DFT results

Calculations on Sc6Pd2GaSn3 in I4mm with DFT-HSE06 yield a cell volume per atom of 20.7 A^3/atom. Calculations on CaIn2Ge2 in P-3m1 with DFT-r2SCAN yield a formation energy per atom of -0.37 eV/atom. Calculations on the (110) face of Ru₂CoCuAl₄ intermetallic in P4mm, #99 (10.5 Å thick film) with DFT-r2SCAN yield a calculated energy gap of 0.00 eV. Calculations on the (001) face of barium indium oxide Ba₂In₂O₅ in C2/m, #12 (5.9 Å thick film) with HISS yield a calculated minimum vertical band gap of 3.359 eV. When Ba2In2O5 (Ima2) is measured, the optical gap is 2.94 eV (at an unstated temperature, by diffuse reflectance spectroscopy, on a polycrystal).